Simulation summary

Measurements on AgCNS (C2/c) find a band gap of 3.4 eV (powder, nanostructure, diffuse reflectance).
Q: What does DFT-PBEsol give for substitutional lead on the silver site (PbAg) in orthorhombic AgCNS (space group No. 58) (1 in 8)?
A: The theoretical maximum gap around the Fermi energy is 1.842 eV and the theoretical gap between the highest occupied and lowest unoccupied levels is 0.238 eV.

Q: What does PBEsol+SOC give for orthorhombic potassium bisulfide (space group No. 63)?
A: The theoretical maximum gap around the Fermi energy is 2.999 eV and the theoretical gap between the highest occupied and lowest unoccupied levels is 2.999 eV.

Q: What does hybrid DFT (HSE06) give for Cd substituting for Zn in spinel ZnGa2O4 (space group Fd-3m) (1 in 8)?
A: The theoretical maximum gap around the Fermi energy is 4.233 eV and the theoretical gap between the highest occupied and lowest unoccupied levels is 4.233 eV.

Task: estimate the DFT-PBEsol result for substitutional radium on the lanthanum site (RaLa) in rhombohedral LiLa2FeO6 (space group No. 148) (1 in 8) (remark: not the ground state).
Answer: theoretical maximum gap around the Fermi energy 0.566 eV and theoretical gap between the highest occupied and lowest unoccupied levels 0.000 eV

Task: estimate the hybrid DFT (HSE06) result for a neutral Al vacancy in Ga2AlBAs4 (space group R3m) (72-atom cell).
Answer: theoretical maximum gap around the Fermi energy 0.536 eV and theoretical gap between the highest occupied and lowest unoccupied levels 0.000 eV

In the lab, undoped ZnMoO4 (wolframite, P2/c) shows a band gap of 3.22 eV.
Q: What does hybrid DFT (HSE06) give for Sn substituting for Mo in ZnMoO4 (space group P2/c) (1 in 4)?
A: The theoretical maximum gap around the Fermi energy is 2.029 eV, the theoretical gap between the highest occupied and lowest unoccupied levels is 2.029 eV, the net spin magnetization integrated over the cell is 2 μB and the maximum atom-resolved spin moment is 0.848 μB.

Task: estimate the hybrid DFT (HSE06) result for hexagonal K6MnTe4 (space group No. 186).
Answer: theoretical maximum gap around the Fermi energy 2.341 eV, theoretical gap between the highest occupied and lowest unoccupied levels 2.341 eV and maximum atom-resolved spin moment 4.615 μB

Experiment gives undoped SrSnP2O8 (phase not stated) an optical gap of 3.76 eV (UV absorption edge, UV-Vis absorption).
Q: What does HISS give for substitutional titanium on the phosphorus site (TiP) in monoclinic SrSnP2O8 (space group No. 12) (1 in 6) (remark: doubtful)?
A: The theoretical maximum gap around the Fermi energy is 3.792 eV.

Task: estimate the DFT (r2SCAN) result for a neutral indium vacancy (VIn) (site 2 of 4) in monoclinic In2GaAs3 (space group No. 6) (24-atom cell).
Answer: theoretical maximum gap around the Fermi energy 0.286 eV and theoretical gap between the highest occupied and lowest unoccupied levels 0.000 eV

Experiment gives undoped La2Sn2O7 (pyrochlore, Fd-3m) a band gap of 4.5 eV.
Q: What does DD-r²SCANH give for Re substituting for Sn in La2Sn2O7 (space group Fd-3m) (1 in 8)?
A: The theoretical maximum gap around the Fermi energy is 3.438 eV, the theoretical gap between the highest occupied and lowest unoccupied levels is 3.438 eV and the net spin magnetization integrated over the cell is 3 μB.

Q: What does DFT (r2SCAN) give for P substituting for N (site 1 of 4) in Al2B5N7 (space group C2) (7.14% P) (remark: doubtful: the cell isn't fully relaxed)?
A: The theoretical maximum gap around the Fermi energy is 3.336 eV and the theoretical gap between the highest occupied and lowest unoccupied levels is 3.336 eV.

Q: What does evGW@r²SCAN give for monoclinic MgCd4S3Se2 (space group No. 8)?
A: The theoretical maximum gap around the Fermi energy is 2.368 eV and the theoretical gap between the highest occupied and lowest unoccupied levels is 2.368 eV.

Q: What does hybrid DFT (HSE06) give for a neutral interstitial copper atom (Cu_{i}) in trigonal RbIrPoO6 (space group No. 149) (27-atom cell)?
A: The theoretical maximum gap around the Fermi energy is 0.569 eV, the theoretical gap between the highest occupied and lowest unoccupied levels is 0.569 eV, the net spin magnetization integrated over the cell is 5 μB and the maximum atom-resolved spin moment is 1.099 μB.

Task: estimate the PBE0 result for a neutral manganese vacancy (VMn) in rhombohedral K4MnBr6 (space group No. 167) (44-atom cell).
Answer: theoretical maximum gap around the Fermi energy 2.512 eV, net spin magnetization integrated over the cell 13 μB and maximum atom-resolved spin moment 4.572 μB

When LiNbO3 (R3c) is measured, the optical gap is 3.95 eV (taking the gap as indirect, at an unstated temperature, by optical absorption, on a near-stoichiometric single crystal).
Q: What does hybrid DFT (HSE06) give for substitutional aluminum on the lithium site (AlLi) in ilmenite lithium metaniobate (1 in 8)?
A: The theoretical maximum gap around the Fermi energy is 4.093 eV, the theoretical gap between the highest occupied and lowest unoccupied levels is 0.372 eV, the net spin magnetization integrated over the cell is 2 μB and the maximum atom-resolved spin moment is 0.180 μB.

Task: estimate the DD-RSH-CAM result for hexagonal MgCdZnSe3 (space group No. 186).
Answer: theoretical maximum gap around the Fermi energy 2.698 eV and theoretical gap between the highest occupied and lowest unoccupied levels 2.698 eV

Task: estimate the DFT (r2SCAN) result for substitutional iodine on the bromine site (IBr) in monoclinic Ba2P7Br (space group No. 11) (1 in 4).
Answer: theoretical maximum gap around the Fermi energy 1.861 eV and theoretical gap between the highest occupied and lowest unoccupied levels 1.861 eV

In the lab, Ag2CO3 (P21/m) shows a band gap of 2.5 eV (monoclinic).
Q: What does r²SCAN+D3(BJ) give for monoclinic disilver carbonate?
A: The theoretical maximum gap around the Fermi energy is 0.835 eV and the theoretical gap between the highest occupied and lowest unoccupied levels is 0.835 eV.

Task: estimate the hybrid DFT (HSE06) result for cubic Rb2NaAsF6 (space group No. 225).
Answer: theoretical maximum gap around the Fermi energy 5.974 eV and theoretical gap between the highest occupied and lowest unoccupied levels 5.974 eV

Task: estimate the DFT-PBEsol result for a neutral silver antisite on the copper site (AgCu) in tetragonal AgCu2BiF8 (space group No. 97) (24-atom cell).
Answer: theoretical maximum gap around the Fermi energy 2.280 eV and theoretical gap between the highest occupied and lowest unoccupied levels 0.080 eV

Task: estimate the GAM result for Bi substituting for Si in Sr2ZnSi2O7 (space group P-421m) (1 in 8).
Answer: theoretical maximum gap around the Fermi energy 2.598 eV and theoretical gap between the highest occupied and lowest unoccupied levels 0.782 eV

Q: What does vdW-DF2 give for In5GaP6 (space group P1)?
A: The theoretical maximum gap around the Fermi energy is 0.510 eV and the theoretical gap between the highest occupied and lowest unoccupied levels is 0.510 eV.

Task: estimate the hybrid DFT (HSE06) result for a neutral Se vacancy (site 4 of 5) in a sheet of Zr4SnSe10 (30-atom cell).
Answer: theoretical maximum gap around the Fermi energy 1.269 eV and theoretical gap between the highest occupied and lowest unoccupied levels 1.269 eV

Q: What does DFT-PBEsol give for substitutional germanium on the gallium site (GeGa) (site 2 of 2) in rhombohedral In3GaO6 (space group No. 148) (1 in 4)?
A: The theoretical maximum gap around the Fermi energy is 1.219 eV and the theoretical gap between the highest occupied and lowest unoccupied levels is 0.000 eV.

Measurements on undoped LiTaO3 (R3c) find a band gap of 4.7 eV.
Q: What does hybrid DFT (HSE06) give for substitutional gallium on the tantalum site (GaTa) in LiNbO3-type lithium metatantalate (25% Ga)?
A: The theoretical maximum gap around the Fermi energy is 3.338 eV, the theoretical gap between the highest occupied and lowest unoccupied levels is 1.280 eV, the net spin magnetization integrated over the cell is 2 μB and the maximum atom-resolved spin moment is 0.642 μB.

As measured, undoped TaNO (P21/c) has a band gap of 2.5 eV (approximate value).
Task: estimate the hybrid DFT (HSE06) result for substitutional chromium on the tantalum site (CrTa) in beta-TaNO (1 in 8).
Answer: theoretical maximum gap around the Fermi energy 1.300 eV, theoretical gap between the highest occupied and lowest unoccupied levels 1.300 eV, net spin magnetization integrated over the cell 1 μB and maximum atom-resolved spin moment 1.420 μB

Q: What does hybrid DFT (HSE06) give for a neutral tellurium vacancy (VTe) (site 2 of 3) in trigonal Cd5HgSe3Te3 (space group No. 156) (36-atom cell)?
A: The theoretical maximum gap around the Fermi energy is 1.053 eV and the theoretical gap between the highest occupied and lowest unoccupied levels is 1.053 eV.

Q: What does MS1 give for substitutional phosphorus on the tellurium site (PTe) (site 1 of 2) in tetragonal Be4SeTe3 (space group No. 115) (1 in 24)?
A: The theoretical maximum gap around the Fermi energy is 2.306 eV and the theoretical gap between the highest occupied and lowest unoccupied levels is 0.000 eV.

Q: What does DFT (r2SCAN) give for substitutional lead on the gallium site (PbGa) in monoclinic TiGa2F8 (space group No. 12) (1 in 6) (remark: doubtful)?
A: The theoretical maximum gap around the Fermi energy is 2.030 eV.

Measurements on undoped LaSF (P4/nmm) find a band gap of 2.71 eV (powder, diffuse reflectance).
Q: What does r²SCAN+rVV10 give for O substituting for F in LaSF (space group P-6m2) (1 in 18)?
A: The theoretical maximum gap around the Fermi energy is 1.990 eV and the theoretical gap between the highest occupied and lowest unoccupied levels is 0.000 eV.

Q: What does DD-RSH-CAM give for B substituting for Si in SnGe3Si2N8 (space group R-3m) (1 in 4)?
A: The theoretical maximum gap around the Fermi energy is 1.694 eV, the theoretical gap between the highest occupied and lowest unoccupied levels is 0.564 eV, the net spin magnetization integrated over the cell is 1 μB and the maximum atom-resolved spin moment is 0.586 μB.

Q: What does hybrid DFT (HSE06) give for a neutral calcium vacancy (VCa) in rhombohedral BaCaSbBr (space group No. 166) (32-atom cell)?
A: The theoretical maximum gap around the Fermi energy is 1.637 eV, the theoretical gap between the highest occupied and lowest unoccupied levels is 0.245 eV, the net spin magnetization integrated over the cell is 2 μB and the maximum atom-resolved spin moment is 0.329 μB.